Calculated properties

AgNi2AlTe4 in I-42m by MACE-MPA-0 (machine-learned potential) -> elastic stiffness constant C44 22.30 GPa, Voigt-Reuss-Hill Poisson ratio ν_VRH 0.358, longitudinal wave speed c_L in a polycrystal 3.692 km s⁻¹, transverse acoustic velocity v_T in polycrystalline form 1.737 km s⁻¹, θ_D from the mean sound velocity 193.3 K
C6H6BIO2 in #2 by rVV10 -> ΔH_f -0.50 eV/atom
IrSn2 intermetallic in #140 by PBEsol -> DOS within ~0.2 eV of E_F 0.351 states/eV per atom
Ti4FeAu in P4/mmm by SevenNet-0 (machine-learned potential) -> minimum optical phonon frequency ω_min at the Γ point (imaginary modes negative) 51.60 1/cm
HgGeSe in Pmn21, +1.2% biaxial strain in the (001) plane by LDA (remark: doubtful) -> ΔE vs. the undeformed cell 1.416 meV/atom
Pd in Im-3m by LDA -> volume per atom 14.3 Å³/atom [observed: Pd (Fm-3m): volume = 14.71 Å³/atom (diffraction)]
CaYLi2Sn2 intermetallic in #164 by PET-MAD-S 1.6 (machine-learned potential) -> elastic stiffness constant C44 28.59 GPa, Voigt-Reuss-Hill Poisson ratio ν_VRH 0.198, longitudinal wave speed c_L in a polycrystal 4.379 km s⁻¹, transverse acoustic velocity v_T in polycrystalline form 2.687 km s⁻¹, θ_D from the mean sound velocity 304.6 K
Sr2Pd4As3Pb in #115 by MS-B86bl -> DOS within ~0.2 eV of E_F 0.537 states/eV per atom